Within PET-MAD-S 1.6 (machine-learned potential), KAg2YCl6 (R-3) is found to have a shear modulus (Hill average) of 6.54 GPa, a Young's modulus (Hill average) of 17.36 GPa, an elastic constant C11 of 33.05 GPa, an elastic constant C12 of 17.18 GPa, an elastic constant C13 of 10.09 GPa and an elastic constant C33 of 19.28 GPa.
ruthenium tetraoxide (I-42m) (at 6 GPa) was studied in r²SCAN+D3(BJ), where its lowest optical phonon at the zone centre (negative if imaginary) equals 171.7 cm⁻¹.
Within PET-OMat-S (machine-learned potential), Nb₄Pt intermetallic (R-3m) is found to have a volume of 17.7 Å³/atom.
hafnium nitride (Hf₃N₂) (R-3m) (on the lattice of Ti3N2) was studied in r²SCAN+SOC, where its theoretical band gap equals 0.00 eV.
Mg2Zr2Al (I4/mmm) was studied in DFT (LDA), where its theoretical band gap equals 0.00 eV.
stannite copper magnesium tin selenide was studied in DFT-r2SCAN, where its density equals 5.065 g/cm³, its mean distance to the nearest neighbour equals 2.461 Å, its lattice constant a equals 5.799 Å, its lattice constant c equals 11.42 Å and its mean distance from the Mg site to its 4 nearest neighbours equals 2.585 Å. Measurements on it find a density of 5.197 g/cm³ (tetragonal, polycrystal, calculated from X-ray cell) and a = 5.721, c = 11.435 Å (tetragonal).
Within optB86b-vdW, Hf2PdNi3Al2 (P-4m2) is found to have a density of states within about 0.2 eV of the Fermi level of 0.678 states/eV per atom.
Within evGW0@r²SCAN, half-Heusler HfCoBi (F-43m) is found to have a theoretical smallest direct gap of 1.688 eV.
Within SevenNet-l3i5 (machine-learned potential), Zr₂N₂O (I4/mmm) is found to have a lowest optical phonon at the zone centre (negative if imaginary) of 157.8 cm⁻¹.
Within DFT (LDA), LaRu2SiAs (I4mm) (at 2 GPa) is found to have a theoretical band gap of 0.00 eV.
Within DFT-PBEsol, BAl₄As₄Sb (Imm2) is found to have a transverse speed of sound in a polycrystal of 3.127 km/s and an elastic Debye temperature of 369.3 K.
Within DFT (LDA), WPt₂Ni₂ intermetallic (C2/m) (remark: doubtful: it includes the strain energy of another functional's geometry) is found to have an energy of formation of -0.25 eV/atom.
Within MACE-MPA-0 (machine-learned potential), Mg2PbGeSb4 (I-4) is found to have a bulk modulus of 41 GPa.
zinc monosulfide (P3m1) (-1% biaxial strain in the (10-10) plane) was studied in DFT-HSE06, where its lattice constant c equals 24.84 Å, its density equals 4.100 g/cm³, its mean distance to the nearest neighbour equals 2.338 Å, its shortest distance from S to its first shell of neighbours equals 2.336 Å, its longest distance from S to its first shell of neighbours equals 2.346 Å and its strain normal to the (10-10) plane equals 0.816 %. Measurements on unstrained ZnS (phase not stated) find a density of 4.08 g/cm³ (CVD).
Sr₄CoCuAg₂N₂ (I4/mmm) was studied in DFT-PBEsol, where its energy of formation equals -0.37 eV/atom.
Within DFT-HSE06, ordered Sc₀.₅Ga₀.₅N (P2/m) is found to have a theoretical smallest direct gap of 2.453 eV.
Within PBEsol+D3(BJ), BaRaCaSeO₆ (F-43m) is found to have a bulk modulus of 128 GPa.
NbPd₂ intermetallic (Immm) was studied in PET-OMAD-S (machine-learned potential) (remark: without LO-TO splitting), where its top optical phonon equals 196 cm-1.
Cs₂Y₂MgCdSe₆ (Amm2) (on the lattice of Cs2Y2MgZnSe6) was studied in DFT-r2SCAN, where its lowest optical phonon at the zone centre (negative if imaginary) equals 38.00 cm⁻¹, its mean electronic relative permittivity equals 4.791 and its long-wavelength refractive index (mean over directions) equals 2.189.
wurtzite mercury(II) telluride was studied in SevenNet-l3i5 (machine-learned potential), where its highest zone-centre vibration of the computed cell equals 126.3 cm⁻¹.
ScAgO2 (P63/mmc) (+1% biaxial strain in the (0001) plane) was studied in vdW-DF-cx, where its hole mass (harmonic mean over directions) equals 1.947 m_e, its energy relative to the unstrained cell equals 1.974 meV/atom and its mean in-plane stress, positive in tension equals 2.258 GPa.
Within PET-OMat-S+D3(BJ) (machine-learned potential), cesium sodium mercury arsenide (Cs₂Na₂HgAs₂) (R-3m) is found to have an energy of formation of -0.33 eV/atom.
TeO3 (R-3c) (+1.6% uniaxial strain along [0001]) was studied in DFT-r2SCAN, where its lattice constant a equals 4.902 Å, its lattice constant c equals 13.27 Å, its density equals 6.336 g/cm³, its mean distance to the nearest neighbour equals 1.917 Å, its shortest distance from Te to its first shell of neighbours equals 1.917 Å and its longest distance from Te to its first shell of neighbours equals 1.917 Å. As measured, unstrained TeO3 (R-3c) has a = 4.896, c = 13.022 Å (diffraction) and a density of 5.08 g/cm³ (288 to 298 K).
K₂HfCl₂I₄ (C2/m) (-1.2% uniaxial strain along [001]) was studied in evGW@r²SCAN, where its theoretical smallest direct gap equals 4.989 eV.
Within DFT-r2SCAN, Cd₅HgSe₃Te₃ (P3m1) is found to have a lowest optical phonon at the zone centre (negative if imaginary) of 16.58 cm⁻¹, a mean lattice thermal conductivity at 300 K of 1.719 W/(m K) and a mean lattice thermal conductivity at 300 K with a single isotope of each element of 1.732 W/(m K).
SbN9 (R-3) (at 6 GPa) was studied in rVV10 (remark: without LO-TO splitting), where its top optical phonon equals 2133 cm-1.
In₃Ga₂P₂Sb₃ (C2) was studied in r²SCAN+D3(BJ)+SOC, where its volume equals 28.1 Å³/atom.
HfTeCl2 (R3m) was studied in rev-vdW-DF2, where its bulk modulus equals 72 GPa.
barium calcium tantalum oxide (Ba₂CaTa₂O₈) (R-3m) was studied in DFT-PBEsol (remark: doubtful), where its hole mass (harmonic mean over directions) equals 2.842 m_e.
Within DFT-PBEsol, rubidium hexafluoroplatinate(IV) (Fm-3m) is found to have a lowest optical phonon at the zone centre (negative if imaginary) of 48.05 cm⁻¹.
Within DFT-r2SCAN, ordered Si₀.₁Ge₀.₉ (I-4m2) (+1.6% uniaxial strain along [110]) is found to have a lowest optical phonon at the zone centre (negative if imaginary) of 66.52 cm⁻¹.
Sc₄As₃Se (Cmmm) was studied in DFT-PBEsol, where its bulk modulus equals 93 GPa.